First-principles data

r²SCANh gives TiO<sub>2</sub> in I-42d a theoretical E<sub>g</sub>^dir of 4.95 eV, a crystal density of 2.83 g cm⁻³ and a decomposition energy ΔE<sub>d</sub> (compound minus competing phases) of 158 meV atom⁻¹. As measured, TiO2 (anatase, I41/amd) has a smallest direct gap of 3.98 eV (experiment quoted from earlier work). As measured, TiO2 (phase not stated) has a density of 4.2 g/cm³ (300 K).
r²SCAN+rVV10 gives Al<sub>2</sub>S<sub>3</sub> in P-31m (treated as non-magnetic) a theoretical E<sub>g</sub>^dir of 2.48 eV. Measurements on Al2S3 (P61) find a band gap of 4.1 eV.
HSE06 hybrid DFT gives Rb<sub>2</sub>W<sub>2</sub>O<sub>3</sub>(O<sub>2</sub>)<sub>4</sub>·3H<sub>2</sub>O in P-1 a theoretical E<sub>g</sub>^dir of 4.85 eV.
r²SCAN+U+rVV10 gives Fe<sub>9</sub>(OH)<sub>27</sub>·5H<sub>2</sub>O in P1 a theoretical E<sub>g</sub>^dir of 2.54 eV.